First-principles data

1. ilmenite-type zinc metatitanate: HISS theoretical band-gap energy 5.53 eV; vs expt.: band gap = 3.1 eV
2. CaZrHf2O7 [C2]: PET-MAD-S 1.6 (machine-learned potential) (remark: without LO-TO splitting) highest phonon wavenumber at q = 0 (without LO–TO splitting) 843 cm-1
3. hexagonal Ti4GaAlN2 [P-6m2]: PET-MAD-S 1.6 (machine-learned potential) (remark: without LO-TO splitting) highest phonon wavenumber at q = 0 (without LO–TO splitting) 589 cm-1
4. monoclinic Bi4SOSe2Cl4 [Cm], uniaxial strain ε = +1.5% along [001]: MS-PBEl theoretical band-gap energy 1.66 eV
5. orthorhombic Zr3TiN2 [Amm2]: HSE bulk modulus K 196 GPa
6. isoferroplatinum (FePt3): HSE (remark: not the ground state) total magnetic moment per atom 1.33 μB/atom; vs expt.: Fe0.25Pt0.75 (alloy, Fm-3m): saturation moment per atom = 0.94 μB (4.2 K, magnetization)
7. monoclinic antimonic oxide [C2/c]: r2SCAN0 theoretical direct band gap 3.861 eV
8. pilsenite (Bi4Te3): GGA-PBEsol average volume per atom 33.7 Å^3/atom; vs expt.: volume = 34.22 Å³/atom (diffraction)